First-principles data

Within LDA, a (10-10)-oriented B4 MgO surface (11.5 Å thick) is found to have a conduction band minimum below the vacuum level of 2.8 eV. Measurements on MgO (Fm-3m) find an electron affinity of 1 eV. Within PBE, a (100)-oriented rutile TiO<sub>2</sub> surface (11.6 Å thick) is found to have a conduction band minimum below the vacuum level of 5.6 eV. Experiment gives TiO2 (rutile, P42/mnm) an electron affinity of 3.9 eV (approximate). Within r2SCAN, the (010) surface of CdP2 (Pna21) (8.2 Å film) is found to have a conduction band minimum below the vacuum level of 4.1 eV. The (110) surface of chalcopyrite CdGeAs2 (I-42d) (8.6 Å film) was studied in SCAN, where its conduction band minimum below the vacuum level equals 4.4 eV. A freestanding sheet of rhombohedral Bi<sub>2</sub>Se<sub>3</sub> (1 ML) was studied in PBE+D3(BJ), where its conduction band minimum below the vacuum level equals 5.0 eV. a (001)-oriented tetragonal SrWO<sub>4</sub> surface (8.9 Å thick) was studied in r2SCAN, where its conduction band minimum below the vacuum level equals 2.7 eV. a (11-20)-oriented InAl<sub>2</sub>AsSb<sub>2</sub> surface (P3m1) (8.7 Å thick) was studied in HSE06, where its conduction band minimum below the vacuum level equals 3.8 eV. a (11-20)-oriented RbKCl<sub>2</sub> surface (R-3m) (4.5 Å thick) was studied in PBE, where its conduction band minimum below the vacuum level equals 1.5 eV. Within LDA, the (100) surface of In2GaAs3 (I-4m2) (8.4 Å film) is found to have a conduction band minimum below the vacuum level of 4.2 eV. Within PBE0@PBE, a freestanding sheet of SnZnSe<sub>2</sub> (R3m) (3-layer) (remark: doubtful) is found to have a conduction band minimum below the vacuum level of 3.5 eV. Within PBEsol, the (110) surface of Sn2S3Te (Imm2) (10.9 Å film) is found to have a conduction band minimum below the vacuum level of 5.3 eV. a (111)-oriented Cs<sub>2</sub>SnI<sub>6</sub> surface (Fm-3m) (20.0 Å thick) was studied in HSE03, where its conduction band minimum below the vacuum level equals 5.4 eV. Within PBE+D3, a (100)-oriented CsPbBr<sub>3</sub> surface (I4/mcm) (8.1 Å thick) is found to have a conduction band minimum below the vacuum level of 3.3 eV. Within HSE06@PBE, a (11-20)-oriented Zn<sub>2</sub>SSe surface (P3m1) (3.9 Å thick) is found to have a conduction band minimum below the vacuum level of 3.0 eV. The (11-20) surface of KSbO3 (R-3) (11.0 Å film) was studied in HSE06, where its conduction band minimum below the vacuum level equals 3.6 eV. Within PBE, a (110)-oriented rock-salt SrTe surface (Fm-3m) (9.5 Å thick) is found to have a conduction band minimum below the vacuum level of 2.5 eV. Measurements on SrTe (Fm-3m) find an electron affinity of 2.4 eV (temperature dependence of conductivity and thermionic emission). Within WC, a (11-20)-oriented CuPt-ordered AlGaAs<sub>2</sub> surface (12.2 Å thick) is found to have a conduction band minimum below the vacuum level of 4.1 eV. A freestanding sheet of SnPtSe<sub>4</sub> (C2/m) (2-layer) was studied in HSE06, where its conduction band minimum below the vacuum level equals 4.7 eV. a (001)-oriented AgP<sub>2</sub> surface (P2<sub>1</sub>/c) (14.5 Å thick) was studied in PBE, where its conduction band minimum below the vacuum level equals 4.9 eV. a (11-20)-oriented ilmenite CdSnO<sub>3</sub> surface (11.0 Å thick) was studied in PBE, where its conduction band minimum below the vacuum level equals 5.7 eV. The (110) surface of rock-salt MgSe (Fm-3m) (3.9 Å film) was studied in HSE06@PBE, where its conduction band minimum below the vacuum level equals 3.3 eV. a (010)-oriented HfVSi<sub>4</sub> surface (Amm2) (7.1 Å thick) was studied in LDA, where its conduction band minimum below the vacuum level equals 4.7 eV. a (110)-oriented theta-Al<sub>2</sub>O<sub>3</sub> surface (C2/m) (8.6 Å thick) was studied in r2SCAN, where its conduction band minimum below the vacuum level equals 2.9 eV. In the lab, Al2O3 (phase not stated) shows an electron affinity of 1.92 eV. Within HSE06@PBE, the (110) surface of vacancy-ordered double perovskite Cs2PbCl6 (Fm-3m) (11.5 Å film) is found to have a conduction band minimum below the vacuum level of 5.7 eV. Within PW91, a freestanding sheet of Ga<sub>4</sub>TeS<sub>3</sub> (remark: doubtful) is found to have a conduction band minimum below the vacuum level of 4.4 eV. Within PBE, a (100)-oriented Ga<sub>3</sub>As<sub>2</sub>Sb surface (I-4m2) (8.4 Å thick) is found to have a conduction band minimum below the vacuum level of 4.0 eV. The (010) surface of MgCd3O4 (Amm2) (12.9 Å film) was studied in r2SCAN, where its conduction band minimum below the vacuum level equals 4.8 eV. A freestanding sheet of HfSTe (P6<sub>3</sub>mc) (1 ML) was studied in PBE (remark: doubtful), where its conduction band minimum below the vacuum level equals 5.1 eV. Within PBE, a (010)-oriented Li<sub>2</sub>GaAlO<sub>4</sub> surface (C2/m) (4.3 Å thick) is found to have a conduction band minimum below the vacuum level of 3.3 eV. a (110)-oriented zinc-blende GaP surface (5.8 Å thick) was studied in HSE06@PBE, where its conduction band minimum below the vacuum level equals 4.8 eV. Experiment gives it an electron affinity of 3.74 eV ((110) face, photoemission ionisation energy less the band gap). Within PBEsol, a (010)-oriented marcasite-type FeP<sub>2</sub> surface (16.8 Å thick) (remark: doubtful) is found to have a conduction band minimum below the vacuum level of 5.2 eV. Within PBE0@PBE, a sheet of SbBr3 (R-3) (2 layers) is found to have a conduction band minimum below the vacuum level of 3.3 eV.